Crystal; Symmetry; System; Functional; Remark; Atomic volume [A^3/atom]; experiment
Tl2MnAlF7; Imma; -; PBE+U; -; 15.9; -
BiIrTi6; No. 200; -; r²SCAN; -; 16.9; -
wurtzite indium arsenide; -; under biaxial strain of +1.6% in the (10-10) plane; DFT-LDA; -; 28.0; unstrained InAs (F-43m): volume = 27.79 Å³/atom (diffraction)
δ3-molybdenum mononitride; -; -; HSE; -; 9.8; volume = 10.01 Å³/atom (diffraction)
MnRaSeO6; No. 149; pressure: 6 GPa; HSE; -; 13.4; -
FeSc2CaO6; No. 148; -; PET-OMat-S (machine-learned potential); -; 12.7; -
ZnCu2Ag2; No. 166; -; r²SCAN; -; 14.4; -
C8H7ClO2Ru; No. 2; -; r2SCAN+D3(BJ); -; 11.5; -
Cd3Zn3S5Se; No. 1; -; GGA-PBEsol; -; 22.4; -
CuAu2As; No. 123; -; PET-MAD-S 1.6 (machine-learned potential); -; 16.7; -
double perovskite NbCoSr2O6; No. 225; -; HSE; -; 11.6; -
Zn4S2SeTe; No. 5; -; GGA-PBEsol; doubtful: it relaxed to a cell whose proportions differ from the given one's by over 8%; 22.0; -
TaNi7; Fm-3m; -; SevenNet-0 (machine-learned potential); -; 11.7; -
Ag2RuLa4; No. 12; pressure: 6 GPa; HSEsol+SOC; -; 23.9; -
Au3Cu2; R-3m; -; PET-OMAD-S (machine-learned potential); -; 15.0; -
Ru6Sc2C; No. 225; -; PET-MAD-S 1.6 (machine-learned potential); -; 14.0; -
ordered Zr2Al0.5In0.5; No. 8; -; GGA-PBEsol; -; 20.8; -
PbNiK2O4; No. 10; ferromagnetic; GGA-PBEsol; -; 13.8; -
TlAgSiSe4; No. 82; -; GGA-PBEsol; -; 25.2; -
PtNiSi2; No. 26; -; rVV10; -; 14.1; -
bromellite (beryllium oxide); -; [1-100] axis strained uniaxially by -1.2%; r²SCAN; -; 6.8; unstrained BeO (P63mc): volume = 6.90 Å³/atom (diffraction)
zinc blende tin telluride; -; -; GGA-PBEsol; -; 44.5; SnTe (Fm-3m): volume = 31.45 Å³/atom (diffraction)
KPH; No. 1; -; r²SCAN; -; 25.3; -
AsCl3; R-3; at 6 GPa; HSE06+D3; -; 22.5; -